SrAuZnGa2 (space group I-4m2), neutral H interstitial, 25-atom cell, from the pure elements
functional: BEEF-vdW
remark: doubtful: it includes the strain energy of another functional's geometry
formation energy: 0.38 eV

KAgSe (space group P4/nmm, #129), substitutional Cd on the Ag site (CdAg), substitution level 1/8
functional: HSE06
calculated widest gap near the Fermi level: 1.234 eV
calculated gap between filled and empty levels: 0.000 eV

Fe3Sn (space group P6_3/mmc, #194)
functional: HSE12s
density of states within about 0.4 eV of the Fermi level: 0.311 states/eV per atom
spin polarisation near the Fermi level: -38.18 %
largest spin moment on one atom: 3.308 μB
experiment: ordered moment 2.27 μB (single crystal, for Fe, 2 K, SQUID saturation magnetisation per Fe)

Ag10In3SnSb2 (space group Pm)
functional: r2SCAN
density of states within about 0.4 eV of the Fermi level: 0.300 states/eV per atom

AlB2-type ScB2 (space group P6/mmm, #191), substitutional C on the B site (CB), substitution level 1/16
functional: PBEsol
substitution energy: 0.41 eV

CuAlSTe(010) (space group Cc, #9), 4.0 Å thick film
functional: SevenNet-l3i5 (machine-learned potential)
surface energy: 0.21 J/m2

Ca3YPt4 (space group I4/mmm, #139)
functional: HSEsol
density of states within about 0.4 eV of the Fermi level: 0.262 states/eV per atom

Sc5Pd2As (space group Fmmm, #69), neutral As vacancy (VAs), relative to the pure elements, supercell of 32 atoms
functional: HSE06
remark: doubtful: it includes the strain energy of another functional's geometry
formation energy: 4.13 eV